LiMgPtSn in #216, neutral V_{Pt} center, 32-atom cell; GGA-PBEsol; density of states within about 0.4 eV of the Fermi level 0.269 states/eV per atom
ordered Sn1.5Ge0.5C(11-20) slab in #156, 5.7 Å film; GGA-PBE; work function 4.17 eV
Sc2InAlN4 in P2/m, Mn substituting for Sc (site 1 of 2), under -0.5% of biaxial strain in the (001) plane (on the ordered crystal's own axes), 1 in 8; LDA; lattice constant a 5.281 Å; lattice constant b 3.118 Å; lattice constant c 5.355 Å; mean distance from the doped site to its 6 nearest neighbours 2.062 Å; change in volume per atom -1.149 %
KSrCO3F in #38, under +2% of biaxial strain in the (11-20) plane; HSE03; calculated widest gap near the Fermi level 5.414 eV; calculated gap between filled and empty levels 5.414 eV; vs experiment: unstrained KSrCO3F (P-6m2): optical gap = 6.36 eV (single crystal, UV transmission cut-off wavelength)
ordered In0.5Ga0.5S0.5Se0.5 in #160, two-dimensional crystal, 1 layer; r²SCAN+D3(BJ) (remark: doubtful); ionization energy 6.68 eV
In3P2As(11-20) slab in #156, 6.3 Å film; HSE06@PBE; ionization energy 5.51 eV
Fe2Ni3, film with its surfaces parallel to the (100) planes, about 7 Å thick ({211} on the underlying cubic axes), with Pt for the outermost Ni; GGA-PBEsol; net magnetic moment 1.49 μB/atom
In3Ga3As2P3Sb in Pm; GGA-PBE; calculated band gap 0.00 eV
ordered GaP0.5Sb0.5(11-20) slab in #160, 4.1 Å film; GGA-PBE; mean distance to the nearest neighbour 2.406 Å; distance between the film's outermost nuclei 3.011 Å; shortest distance between two atoms 2.320 Å
CuPt-ordered Ga0.5Al0.5As(11-20) slab in #160, 4.0 Å film; BLYP; calculated smallest direct gap 2.003 eV
BiAsSe2Te in #160, two-dimensional crystal, 1 layer; r²SCAN+D3(BJ) (remark: doubtful); electron affinity 4.73 eV
MoTe2, As_{Te} center in a sheet, 12.5% As; WC (remark: doubtful: the moment doesn't fit the electron count, so bands are partly filled on this k-mesh); net spin moment of the cell 0.757 μB; largest spin moment on one atom 0.139 μB
AgCu4Al5 in Cm, (010) surface, 6.1 Å film; r²SCAN (remark: doubtful: it includes the strain energy of another functional's geometry); surface energy 1.31 J/m2
β-La; GGA-PBE; volume 36.8 Å³/atom; vs experiment: volume = 37.30 Å³/atom (diffraction)
ordered Zr0.5Ti0.5GeSi(100) slab in #5, 4.4 Å film; GGA-PBE; work function 4.46 eV
Rh3IrO8 in C2/m, neutral O vacancy (site 3 of 3), 24-atom cell, from the pure elements; MACE-MPA-0 (machine-learned potential); formation energy 2.79 eV
Bi3SbTe6, neutral V_{Te} center (site 1 of 6) in a sheet, 20-atom cell, from the pure elements; r²SCAN (remark: doubtful: it includes the strain energy of another functional's geometry); formation energy 1.55 eV
Ge3C in P3m1, In substituting for Ge (next to 4 Ge), 1 in 27; LDA; density of states within about 0.4 eV of the Fermi level 0.231 states/eV per atom
1T-HfSe2 in P-3m1, neutral H interstitial, under +0.8% of biaxial strain in the (0001) plane, 27-atom cell, Hf-rich; vdW-DF (remark: doubtful: it includes the strain energy of another functional's geometry); formation energy 1.35 eV
Ce2YO3 in #164, Hf_{Y} center, 1 in 4; GGA-PBEsol (remark: doubtful); substitution energy 1.36 eV
ordered W0.5Mo0.5S1.5Se0.5 in #8, two-dimensional crystal, 3 layers; r²SCAN+D3(BJ) (remark: doubtful); electron affinity 5.15 eV
In2GaTe3(100) slab in #71, 4.3 Å film; LDA; surface energy 0.40 J/m2
ordered AlP0.75As0.25 in #24; r²SCAN+D3(BJ) (remark: doubtful: it includes the strain energy of another functional's geometry); formation energy -0.69 eV/atom
In3Al3PAs5 in #156, Zn_{Al} center (site 2 of 3), 1 in 9; MACE-MPA-0 (machine-learned potential); substitution energy 0.57 eV